Simulation summary

compound, space group, case, functional, formation energy per atom [eV/atom], observed
CdAg3Sr4, Pmm2, -, DFT-r2SCAN, -0.29, -
Rh2Cd2B, Cmcm, -, DFT-r2SCAN, -0.33, -
pyrite-type MgSe2, -, -, DFT-r2SCAN, -0.99, -
Pt5Fe11, P4/mmm, -, DFT-r2SCAN, -0.20, -
ZnAgTb2, P4/mmm, -, r2SCAN+rVV10, -0.37, -
Ti2Hf, Cmcm, NM calculation, DFT-r2SCAN, 0.03, -
IrAsTe, P213, -, r2SCAN+rVV10, -0.52, -
Y5Si2As2, Cmce, -, DFT-r2SCAN, -1.22, -
AlAuMg2, Cmcm, -, DFT-r2SCAN, -0.38, -
stannite SnHgCu2Te4, -, -, DFT-r2SCAN, -0.18, -
LaKP2S6, P21/c, -, r2SCAN+rVV10, -1.21, -
D022 Al3Zr, I4/mmm, -, DFT-r2SCAN, -0.49, "Al3Zr (D023 tetragonal (tI16), I4/mmm): formation enthalpy -206.4 kJ/mol (298 K, solution calorimetry in liquid Al)"
AlGaAsP, I212121, -, DFT-HSE06, -0.57, -
Ta2La2O7Cl2, C2/m, -, DFT-r2SCAN, -3.32, -
FeVSbO6, P42nm, -, r2SCAN+U, -1.96, -
B2 ZrCo, Pm-3m, -, DFT-r2SCAN, -0.32, "formation enthalpy -71.6 kJ/mol (298 K, direct synthesis calorimetry)"
HgCu2SiTeS3, Cm, -, DFT-r2SCAN, -0.38, -
Hf5Ge2Sb2, Cmce, -, DFT-r2SCAN, -0.69, -
1T-HfTe2, -, -, r2SCAN+rVV10, -0.98, -
CsKSnS3, C2/m, -, DFT-r2SCAN, -1.12, -
CrFeMgO4, P4122, -, r2SCANh, -2.45, -
Ti12Pb7BaO32, Cm, -, HSE06+D3, -2.63, -
NbCuAl2, P4/mmm, -, DFT-r2SCAN, -0.39, -
Pu8P4HCl8, R3m, -, r2SCAN+rVV10, -1.90, -
Sc5SbTe5, C2/m, -, DFT-r2SCAN, -1.36, -
MgNiMn3O8, R-3m, -, r2SCAN+U, -1.94, -
ZnPrCsTe3, Cmcm, -, DFT-r2SCAN, -1.32, -
Rh2SrO4, Fd-3m, -, DFT-r2SCAN, -1.53, -
Sr2GeSe4, P21/m, -, r2SCAN+rVV10, -1.50, -
Al2BaTe2Se2, Cccm, -, r2SCAN+rVV10, -1.26, -
SrN6, Fddd, -, r2SCAN+rVV10, -0.29, formation enthalpy 6.8 kJ/mol
Sr2CuP2O8, C2/m, -, DFT-r2SCAN, -2.69, -